Simulation summary

formula & symmetry & system & measured & theory & result \\
\hline
Pd5Bi4 & C2/m & - & - & r²SCAN & C11 135 GPa; C12 97.8 GPa; C13 99.0 GPa; C22 119 GPa; C23 100 GPa; C33 121 GPa \\
Gd2(C2O4)(HPO3)2·4H2O & P-1 & - & - & r²SCAN & Gd 5d electron count per atom (filled states) 1.1; centroid of the occupied Gd 5d PDOS (E_VBM = 0) -3.34 eV; Gd 4f electron count per atom (filled states) 7.1; centroid of the occupied Gd 4f PDOS (E_VBM = 0) -2.19 eV; H 1s electron count per atom (filled states) 0.5; centroid of the occupied H 1s PDOS (E_VBM = 0) -5.40 eV \\
Ba5P5I3 & C2/m & - & - & r2SCAN+rVV10 & ΔE_f -1.51 eV per atom \\
BiPt3O8 & P63mc & - & - & r²SCAN & 400–700 nm absorption cross section per volume of a sphere in water in the small-particle limit 5.8 μm²/μm³; 700–1350 nm absorption cross section per volume of a sphere in water in the small-particle limit 6.0 μm²/μm³ \\
Sr5Sb3 & P63/mcm & Sb-121 Mossbauer data & - & r2SCAN+rVV10 & Sb IS vs. InSb 1.33 mm/s; antimony nuclear quadrupole coupling e²Qq -2.16 mm/s; electric field gradient V_zz at Sb 4.93 ×10²¹ V/m²; quadrupole asymmetry parameter for antimony 0.92 \\
Sr2Y2Bi2P & I4/mmm & - & - & r2SCAN+rVV10 & Re ε_r at 633 nm wavelength 9.8; dielectric loss factor ε″ at 633 nm wavelength 8.1 \\
Eu2O3 (europia) & C2/m & - & Eu2O3 (B-form, C2/m): optical gap = 4.9 eV (film, 298 K, UV absorption edge) & HSE & computed minimum direct energy gap 3.17 eV \\
YBi2SbO8 & Cmmm & - & - & r²SCAN & Sb 5s electron count per atom (filled states) 0.7; E_F-referenced center of mass of the occupied Sb 5s partial DOS -8.97 eV; Sb 5p electron count per atom (filled states) 1.1; E_F-referenced center of mass of the occupied Sb 5p partial DOS -5.65 eV; O 2p electron count per atom (filled states) 5.0; E_F-referenced center of mass of the occupied O 2p partial DOS -3.47 eV \\
La5Np2S12 & C2/m & - & - & r2SCAN+rVV10 & computed band-gap energy 0.45 eV \\
Sc2Mn17C2 & C2/m & - & - & r²SCAN & intraband plasma frequency 1.30 eV; rms band velocity at the Fermi level 1.19 ×10⁵ m/s; resistivity–mean free path product (ρλ) 38.6 ×10⁻¹⁶ Ω m²; min. plasma freq. 1.16 eV; largest principal plasma frequency 1.52 eV; ρ × λ (best axis) 31.4 ×10⁻¹⁶ Ω m² \\
RhSbSe4 & C2/m & - & - & r2SCAN+rVV10 shifted to the HSE06 gap & computed onset–gap separation (E_onset − E_gap) 0.39 eV; photon energy at which the direct absorption coefficient reaches 10 μm⁻¹ 1.51 eV; α at 589 nm (direct transitions only) 21 per μm; ideal solar conversion efficiency of a 0.5 micron thick PV cell without phonon-assisted absorption 15.2 % \\
CsTlV2O6 & C2/c & - & - & r²SCAN & energy above the hull (EAH) 6 meV atom⁻¹; cohesive energy per atom 5.24 eV per atom; crystallographic density D_x 4.64 g/cm³; ΔE_f with SOC -2.308 eV per atom \\
Sc2H2Br3Cl & P3m1 & - & - & HSE & computed minimum direct energy gap 3.73 eV; computed E_g (with SOC) 3.63 eV \\
KSr2F6 & Immm & - & - & r²SCAN & effective mass of holes in the b direction 1.5 m0; m_h* along a 15 m0; hole eff. mass (c direction) 46 m0 \\
Tl5YBr8 & P1 & - & - & r2SCAN+rVV10 & electric field gradient V_zz at Y -2.59 ×10²¹ V/m²; quadrupole asymmetry parameter for yttrium 0.79 \\
Ba2Mn5Ge4 & C2/m & - & - & r²SCAN & average Bader charge of Ba 1.28 e; average Bader charge of Mn 0.47 e; average Bader charge of Ge -1.23 e \\
TaRhPd6 & I4/mmm & - & - & r²SCAN & average Bader volume of Ta 12.3 Å^3; average Bader volume of Rh 15.2 Å^3; average Bader volume of Pd 15.3 Å^3 \\
KAu(SO4)2 & P-1 & - & - & r²SCAN & abs(C_Q) for S 9.27 MHz; max. NQR freq. (S) 5.10 MHz \\
YAgAs2 & P4/nmm & - & - & r²SCAN & intraband plasma frequency 5.04 eV; rms band velocity at the Fermi level 10.5 ×10⁵ m/s; resistivity–mean free path product (ρλ) 22.9 ×10⁻¹⁶ Ω m²; min. plasma freq. 1.11 eV; largest principal plasma frequency 6.12 eV; ρ × λ (best axis) 15.7 ×10⁻¹⁶ Ω m² \\
Eu2PdH4 & Pnma & - & - & r²SCAN & incompressibility 55 GPa \\
PbGaNpO5 & C2/c & - & - & r²SCAN & N_v at 300 K 3.1e+20 per cm³; energy separation to the next valence band of the same spin 0.10 eV; absolute VBM↑–VBM↓ separation 1.51 eV \\
C10H8Br2CdN2 & Pban & - & volume = 12.46 Å³/atom (120 K, diffraction) & r2SCAN+rVV10 & average volume per atom 12.3 Å3/atom \\
Ba2AcIrO6 & C2/m & - & - & r²SCAN & shortest Ir–O bond length 1.92 Å; shortest Ac–O bond length 2.42 Å; shortest Ba–O bond length 2.77 Å \\
ScMgCu4Zn2 & P4/mmm & - & - & r²SCAN & 400–700 nm absorption cross section per volume of a sphere in water in the small-particle limit 23 μm²/μm³; 700–1350 nm absorption cross section per volume of a sphere in water in the small-particle limit 3.7 μm²/μm³ \\
SrLaAg2 & Fm-3m & - & - & r²SCAN & N_4d(E_F) of Sr in states/(eV·Sr atom) 0.76; N_5d(E_F) of La in states/(eV·La atom) 1.20; N_4f(E_F) of La in states/(eV·La atom) 0.17; N_4d(E_F) of Ag in states/(eV·Ag atom) 0.053 \\
Na2Cd3Cl8 & C2/m & - & - & r2SCAN+rVV10 & shortest Cd–Cl bond length 2.58 Å; shortest Na–Cl bond length 2.77 Å \\
ZrPN3 & C2/c & - & - & r²SCAN & r²SCAN energy gap without spin-orbit interaction 2.39 eV \\
Ni7(TeO3)6Cl2 & R-3 & - & - & r2SCAN+U shifted to the HSE06 gap & photon energy at which the direct absorption coefficient reaches 1 μm⁻¹ 4.45 eV; computed onset–gap separation (E_onset − E_gap) 0.13 eV; photon energy at which the direct absorption coefficient reaches 10 μm⁻¹ 4.98 eV; α at 589 nm (direct transitions only) 0.00 per μm; ideal solar conversion efficiency of a 0.5 micron thick PV cell without phonon-assisted absorption 0.0 % \\
La2Cu7Zn2Al & P2/m & - & - & r²SCAN & intraband plasma frequency 4.22 eV; rms band velocity at the Fermi level 4.83 ×10⁵ m/s; resistivity–mean free path product (ρλ) 14.2 ×10⁻¹⁶ Ω m²; min. plasma freq. 3.52 eV; largest principal plasma frequency 5.17 eV; ρ × λ (best axis) 9.98 ×10⁻¹⁶ Ω m² \\
K3WBr2Cl6 & C2/m & - & - & r2SCAN+U+rVV10 & N_v at 300 K 2.1e+20 per cm³; energy separation to the next valence band of the same spin 0.00 eV; absolute VBM↑–VBM↓ separation 0.01 eV \\
FeWTe2 & P3m1 & - & - & r2SCAN+rVV10 & Te 5p electron count per atom (filled states) 4.2; E_F-referenced center of mass of the occupied Te 5p partial DOS -3.70 eV \\
ZrVSe4 & C2/m & - & - & r2SCAN+rVV10 & C46 -6.3 GPa \\